DFT results

Crystal; Space group; Case; measured; Theory; Remark; Result
AlN co-doped with 10^16.2 cm⁻³ Mg and 10^19 cm⁻³ In and grown at 1100 °C with an anion share of 1; -; -; -; r²SCAN; -; "electronic chemical potential μe at T = 300 K 0.275 eV; acceptor ionization energy EA 0.309 eV; dopant supersaturation -0.370 eV"
Cs3Cu4Se4; P2/m; (100) surface plane; -; PBE; -; work function Φ 2.04 eV
GaSb-on-AlGa3Sb4 stack (AlGa3Sb4 strain +0.9%, cation-first sequence); -; -; -; LDA; positive if it keeps its carrier in the second material; "VBO -0.113 eV; conduction band edge offset -0.225 eV"
K4SiO4; C2/c; -; K4SiO4 (P21/c): volume 17.59 Å³/atom (diffraction); r2SCAN; -; atomic volume 17.6 Å³ per atom
SrLaAl4; Immm; -; -; r2SCAN; -; total magnetic moment per atom 0.00 μB per atom
Ge: the Ge(001) surface with 3 P and 3 H added, structure 1bff27; -; -; -; r2SCAN; -; energy relative to the starting structure 0.16 eV
reidite (zirconium silicate); I41/a; -; -; DD-r²SCANH with spin-orbit coupling; -; minimum direct energy gap less the fundamental gap with the dielectric-dependent hybrid DD-r²SCANH 0.10 eV
LaCuPb; P63/mmc; (0001) surface plane; -; r²SCAN+rVV10; -; surface energy 1.30 J m-2